Longitudinal speed of sound, by material and method

α-MnTe. Calculations give 3.76 km/s with DFT (r2SCAN) and 3.82 km/s with r2SCAN+rVV10. Experiment gives 3.42 km/s (hexagonal, 82 K, in 40 kOe magnetic field) and 3.32 km/s (hexagonal, 306 K, in 40 kOe magnetic field).

UO2 (Fm-3m). Calculations give 5.43 km/s with r2SCAN+U. Measurements give 5.44 km/s (298 K), 5.5 km/s (polycrystal, ultrasonic velocity) and 5180 m/s, or 5.18 km/s (ceramic).

rock-salt KCl. Calculations give 4.275 km/s with DFT (LDA), 4.077 km/s with DFT (r2SCAN) and 3.97 km/s with DFT-PBEsol. In the lab it is 3.915 km/s (NaCl structure, polycrystal, derived from elastic constants and density, VRH average).

CuAl2-type Zr2Ni. Calculations give 4.73 km/s with DFT (LDA), 4.49 km/s with DFT (r2SCAN) and 4.63 km/s with DFT-PBEsol. In the lab it is 4.3 km/s (tetragonal CuAl2-type, 300 K, ultrasonic sound velocity).

zinc-blende AlAs (F-43m). Calculations give 5.87 km/s with DFT (LDA), 6.16 km/s with LAK and 5.79 km/s with DFT-PBE. In the lab it is 5.7 km/s (approximate, derived from GaAs/AlAs superlattice line frequencies with elastic model, along growth axis, Raman folded acoustic phonons).

Ca3Fe2Si3O12 (Ia-3d). Calculations give 8.42 km/s with r2SCAN+U. Experiment gives 8.51 km/s (andradite (garnet)).

body-centered cubic Na. Calculations give 3.42 km/s with DFT (LDA), 3.38 km/s with DFT (r2SCAN) and 3.34 km/s with DFT-PBE. In the lab it is 3310 m/s, or 3.31 km/s (bcc) and 3.181 km/s (cubic, 0 K).

monoclinic Cu2GeS3 (Cc). Calculations give 5.42 km/s with DFT (r2SCAN), 5.42 km/s with DFT-PBEsol and 5.59 km/s with DFT (LDA). Experiment gives 5.66 km/s (298 K, ultrasonic).

t-Se. Calculations give 3.191 km/s with DFT-PBEsol, 3.605 km/s with DFT (LDA) and 2.333 km/s with DFT (r2SCAN). In the lab it is 3350 m/s, or 3.35 km/s (293 K).

rock-salt LiI. Calculations give 3.088 km/s with DFT (r2SCAN), 3.276 km/s with DFT (LDA) and 2.991 km/s with DFT-PBE. Measurements give 2.85 km/s (298 K).

α-CsCl (Pm-3m). Calculations give 3.13 km/s with DFT (LDA), 2.818 km/s with DFT-PBEsol and 2.89 km/s with DFT (r2SCAN). In the lab it is 2.809 km/s (CsCl type, 298 K, Hill average from single-crystal constants, ultrasonic pulse) and 2.82 km/s (CsCl type, 286 K, Hill average from single-crystal constants, ultrasonic pulse).

YPtSb (F-43m). Calculations give 4.329 km/s with DFT-PBEsol, 4.385 km/s with DFT (LDA) and 4.345 km/s with DFT (r2SCAN). In the lab it is 4.409 km/s (polycrystal, 92.4% dense, ultrasonic pulse echo).